{"compound": "tetragonal Be₃MgO₄", "space_group": "I4̄2m, tetragonal", "system": "-1% isotropic strain within the (100) plane", "method": "MACE-MPA-0 (machine-learned potential)", "average volume per atom [A^3/atom]": 8.1}
{"compound": "hexagonal Zr₄LiAlC₂", "space_group": "P6̄m2, hexagonal", "method": "PET-OMat-S (machine-learned potential)", "average volume per atom [A^3/atom]": 18.1}
{"compound": "trigonal Cd₂HgS₂Se", "space_group": "P3m1, trigonal", "system": "0.5 GPa", "method": "Stillinger-Weber (force field)", "average volume per atom [A^3/atom]": 25.6}
{"compound": "trigonal Al₃PAs₂", "space_group": "P3m1, trigonal", "method": "GFN1-xTB (tight binding)", "average volume per atom [A^3/atom]": 21.5}
{"compound": "tetragonal Cu₂InAlS₄", "space_group": "I4̄, tetragonal", "system": "-1% isotropic strain within the (001) plane", "method": "PBE", "average volume per atom [A^3/atom]": 20.1}
{"compound": "Al4P3As", "space_group": "Cm", "method": "GFN1-xTB (tight binding)", "average volume per atom [A^3/atom]": 21.4}
{"compound": "monoclinic BeTm₂Co₂Zn", "space_group": "P2₁/m, monoclinic", "method": "PBE", "average volume per atom [A^3/atom]": 16.0}
{"compound": "hexagonal Nb₄AlC₃", "space_group": "P6₃/mmc, hexagonal", "method": "PBEsol", "average volume per atom [A^3/atom]": 12.7}
{"compound": "TaMoS2Se2", "space_group": "P3m1", "system": "-1.5% biaxial strain in the (0001) plane", "method": "PBE+D3(BJ)", "average volume per atom [A^3/atom]": 18.8}
{"compound": "WP", "space_group": "I41md", "system": "+3% uniaxial strain along [100]", "lab value": "unstrained WP (Pnma): volume 14.39 Å³/atom (diffraction)", "method": "PBEsol", "average volume per atom [A^3/atom]": 14.4}
{"compound": "tetragonal barium calcium tungstate", "space_group": "I4/m, tetragonal", "system": "-1.2% isotropic strain within the (110) plane", "lab value": "unstrained Ba2CaWO6 (I4/m): volume 14.76 Å³/atom (diffraction)", "method": "PBE", "average volume per atom [A^3/atom]": 14.9}
{"compound": "Li2CdMn3O8", "space_group": "R-3m", "system": "-3% biaxial strain in the (11-20) plane", "method": "MACE-MPA-0 (machine-learned potential)", "average volume per atom [A^3/atom]": 11.3}
{"compound": "orthorhombic GeSi₉", "space_group": "Imm2, orthorhombic", "method": "PET-OMAD-S (machine-learned potential)", "average volume per atom [A^3/atom]": 20.3}
{"compound": "orthorhombic Cd₂Hg₂ZnTe₅", "space_group": "Imm2, orthorhombic", "method": "LDA", "average volume per atom [A^3/atom]": 32.3}
{"compound": "InGaSSe", "space_group": "P-6m2", "system": "-1% uniaxial strain along [0001]", "method": "LDA", "average volume per atom [A^3/atom]": 24.0}
{"compound": "CdPb3STe3", "space_group": "Pmm2", "method": "PET-MAD-S 1.6 (machine-learned potential)", "average volume per atom [A^3/atom]": 40.9}
{"compound": "tetragonal PbNbO₃", "space_group": "I4/m, tetragonal", "method": "SevenNet-l3i5 (machine-learned potential)", "remark": "doubtful: it relaxed to a cell whose proportions differ from the given one's by over 8%", "average volume per atom [A^3/atom]": 18.3}
{"compound": "orthorhombic RuWO₅", "space_group": "Amm2, orthorhombic", "method": "PET-OMat-S (machine-learned potential)", "average volume per atom [A^3/atom]": 13.4}
{"compound": "orthorhombic Sn₃SiO₈", "space_group": "Immm, orthorhombic", "system": "+0.75% isotropic strain within the (001) plane", "method": "PBEsol", "average volume per atom [A^3/atom]": 11.2}
{"compound": "trigonal NiAg₂In", "space_group": "P3m1, trigonal", "method": "RPBE", "average volume per atom [A^3/atom]": 18.3}
{"compound": "monoclinic CuSn₃", "space_group": "C2/m, monoclinic", "system": "6 GPa", "method": "PBEsol", "average volume per atom [A^3/atom]": 21.0}
{"compound": "TiWN2", "space_group": "R-3m", "system": "at 1.5 GPa", "method": "PBEsol", "average volume per atom [A^3/atom]": 9.6}
{"compound": "hcp Fe", "space_group": "P63/mmc", "lab value": "Fe (Im-3m): volume 11.78 Å³/atom (298 K, diffraction)", "method": "RPBE", "average volume per atom [A^3/atom]": 10.5}
{"compound": "defect chalcopyrite mercury gallium selenide", "system": "-3% isotropic strain within the (110) plane", "method": "PET-MAD-S 1.6 (machine-learned potential)", "average volume per atom [A^3/atom]": 25.2}